r²SCAN+rVV10 gives PtPbO4 (space group I4_1md) (at the lattice parameters of SnPtO4) a calculated VBM–CBM gap of 1.09 eV.

DFT-HSE06 predicts that ordered In0.4Al0.6P0.2As0.8 (space group I-4m2) has a calculated VBM–CBM gap of 1.81 eV.

DFT (LDA) gives WTa2Ti (space group P4/mmm) a calculated VBM–CBM gap of 0.00 eV.

DFT (LDA) predicts that ordered SrLaAgSe0.5S2.5 (space group Cm) has a calculated VBM–CBM gap of 1.03 eV.

DFT-PBEsol predicts that Rb2SeCl6 (space group Fm-3m) (at the lattice parameters of Rb2SnCl6) has a calculated VBM–CBM gap of 2.52 eV.

rev-vdW-DF2 predicts that Hf3Pt2SSe9 (space group P3m1) (-1% uniaxial strain along [1-100]) has a calculated VBM–CBM gap of 0.21 eV.

DD-r²SCANH gives Ca2SrSb2 (space group P-3m1) a calculated VBM–CBM gap of 2.06 eV.

DFT-HSE06 predicts that VTaTi2C4 (space group R-3m) has a calculated VBM–CBM gap of 0.00 eV.

DFT (LDA) predicts that ordered In0.5Al0.5Ge (space group P4/mmm) has a calculated VBM–CBM gap of 0.00 eV.

DFT-PBEsol predicts that AlZr2Cd (space group P4/mmm) has a calculated VBM–CBM gap of 0.00 eV.

DFT-HSE06 gives NaLa2TaO6 (space group R3) a calculated VBM–CBM gap of 5.88 eV.

When unstrained Bi2Cs3Br9 (P-3m1) is measured, the band gap is 2.5 eV. mTASK gives vacancy-ordered layered perovskite Bi2Cs3Br9 ((0001)-plane biaxial strain: -1.5%) a calculated VBM–CBM gap of 3.87 eV.

DFT-PBEsol predicts that SnOsZr (space group P-62m) has a calculated VBM–CBM gap of 0.00 eV.

r²SCAN+SOC gives BaCaIrAgN (space group Imma) a calculated VBM–CBM gap of 0.00 eV.

DFT-HSE06 predicts that YZrIr2Al (space group I-4m2) (+1.2% uniaxial strain along [001]) has a calculated VBM–CBM gap of 0.00 eV.

DFT-PBEsol gives Mg2Si2PSbAs2 (space group C2) (+3% biaxial strain in the (001) plane) a calculated VBM–CBM gap of 0.82 eV.

DFT-HSE06 predicts that ordered CuIn0.5Al0.5TeSe (space group P1) has a calculated VBM–CBM gap of 1.47 eV.

Measurements on GaS (3-layer polytype, R-3m) find a band gap of 2.55 eV (film, room-temperature photoluminescence). evGW@r²SCAN gives GaS (space group R-3m) (uniaxial [0001] strain of -1%) a calculated VBM–CBM gap of 2.79 eV.

HISS+SOC predicts that Al3IrNiPt (space group P4mm) has a calculated VBM–CBM gap of 0.00 eV.

DFT-HSE06 predicts that ordered Cd0.25Hg0.5Zn0.25S0.25Te0.75 (space group Amm2) has a calculated VBM–CBM gap of 0.32 eV.

Experiment gives unstrained Ta2Sr4O9 (cubic) a band gap of 4.81 eV (powder). DFT-r2SCAN predicts that Ta2Sr4O9 (space group P6_3/m) (at the lattice parameters of Ca4Ta2O9) has a calculated VBM–CBM gap of 4.99 eV.

rVV10 gives LiNCO (space group Cmcm) a calculated VBM–CBM gap of 4.19 eV.

HSE12s predicts that ordered Ga0.6In0.4P0.8Sb0.2 (space group Imm2) has a calculated VBM–CBM gap of 0.77 eV.

LDA+U predicts that FeZrCa2O6 (space group Fm-3m) (at the lattice parameters of Ba2ZrFeO6) has a calculated VBM–CBM gap of 0.00 eV.